Simulation summary

crystal; symmetry; case; functional; remark; result; experimental value
tetradymite-type Sb2SeTe2; R-3m; Al substituting for Sb (Al_{Sb}), 12.5% Al substitution; DFT (LDA); -; "calculated largest spacing between adjacent energy levels near the Fermi level 0.267 eV; calculated electronic gap between occupied and empty levels 0.267 eV"; undoped Sb2SeTe2 (R-3m): band gap 0.34 eV (296 K, optical transmission)
In2GaSe2S; P3m1; neutral S-on-Ga antisite (site 1 of 2), 36-atom cell; HSE06+D3(BJ); doubtful: the moment doesn't fit the electron count, so bands are partly filled on this k-mesh; "calculated largest spacing between adjacent energy levels near the Fermi level 0.959 eV; calculated electronic gap between occupied and empty levels 0.000 eV; total spin moment m_s of the cell 0.500 μ_B; maximum local spin moment 0.199 μ_B"; -
Sr2SnO4; P42/ncm; As substituting for Sn (As_{Sn}), substitution level 1/4; DFT-HSE06; -; "calculated largest spacing between adjacent energy levels near the Fermi level 2.588 eV; calculated electronic gap between occupied and empty levels 0.000 eV"; undoped Sr2SnO4 (Cmce): optical gap 4.6 eV (roughly, at an unstated temperature, by optical absorption)
HfSiO4; I41/amd; -; DD-r²SCANH; -; "calculated largest spacing between adjacent energy levels near the Fermi level 8.667 eV; calculated electronic gap between occupied and empty levels 8.667 eV"; HfSiO4 (amorphous): band gap 6.0 eV
Th2S3-type Ti2O3; Pnma; -; r²SCAN50+SOC; doubtful; calculated largest spacing between adjacent energy levels near the Fermi level 3.642 eV; Ti2O3 (corundum, R-3c): band gap 0.1 eV (earlier experiment)
Ba2AuO2Cl; R-3m; -; DFT (LDA); -; "calculated largest spacing between adjacent energy levels near the Fermi level 2.236 eV; calculated electronic gap between occupied and empty levels 2.236 eV"; -
tetragonal LaVO4; I41/amd; Na substituting for La, 1 in 6; DSH; -; "calculated largest spacing between adjacent energy levels near the Fermi level 3.043 eV; calculated electronic gap between occupied and empty levels 2.514 eV; total spin moment m_s of the cell 2 μ_B; maximum local spin moment 0.563 μ_B"; undoped LaVO4 (monoclinic monazite, P21/c): band gap 3.5 eV (powder)
KLi2As; Pmmn; Zn substituting for Li (Zn_{Li}), substitution level 1/32; DFT-HSE06; -; "calculated largest spacing between adjacent energy levels near the Fermi level 1.142 eV; calculated electronic gap between occupied and empty levels 0.000 eV"; -
ordered Mg0.75Zn0.25O; P-43m; neutral Zn-on-Mg antisite defect (Zn_{Mg}), supercell of 32 atoms; DD-r²SCANH; -; "calculated largest spacing between adjacent energy levels near the Fermi level 5.675 eV; calculated electronic gap between occupied and empty levels 5.675 eV"; -
In4Ga3N7; R3m; neutral missing N atom (V_{N}) (site 5 of 7), supercell of 42 atoms; vdW-DF2; doubtful: the moment doesn't fit the electron count, so bands are partly filled on this k-mesh; "calculated largest spacing between adjacent energy levels near the Fermi level 0.438 eV; calculated electronic gap between occupied and empty levels 0.000 eV"; -
La3MnGaS7; P63; -; DFT-r2SCAN; not the ground state; "calculated largest spacing between adjacent energy levels near the Fermi level 1.459 eV; calculated electronic gap between occupied and empty levels 1.459 eV"; -
Ga3Al5PAs7; Pm; neutral As vacancy (site 7 of 7), 32-atom cell; DFT-PBEsol; doubtful: the moment doesn't fit the electron count, so bands are partly filled on this k-mesh; "calculated largest spacing between adjacent energy levels near the Fermi level 0.384 eV; calculated electronic gap between occupied and empty levels 0.000 eV"; -
In2Ge2O7; Fd-3m; Rh substituting for In (Rh_{In}), substitution level 1/8; DFT-PBEsol; -; "calculated largest spacing between adjacent energy levels near the Fermi level 0.557 eV; calculated electronic gap between occupied and empty levels 0.557 eV"; undoped In2Ge2O7 (C2/m): band gap 4.43 eV
CsTlTe; P3m1; Zn substituting for Tl, 1 in 9; RS-DDH; -; "calculated largest spacing between adjacent energy levels near the Fermi level 1.511 eV; maximum local spin moment 0.108 μ_B"; -
ordered InP0.875As0.125; Amm2; neutral missing In atom (V_{In}) (site 2 of 6), supercell of 32 atoms; DFT (LDA); doubtful; calculated largest spacing between adjacent energy levels near the Fermi level 0.257 eV; -
ordered Sn0.25Ge0.75Se0.25Te0.75; Pm; -; r²SCAN0; -; "calculated largest spacing between adjacent energy levels near the Fermi level 1.403 eV; calculated electronic gap between occupied and empty levels 1.403 eV"; -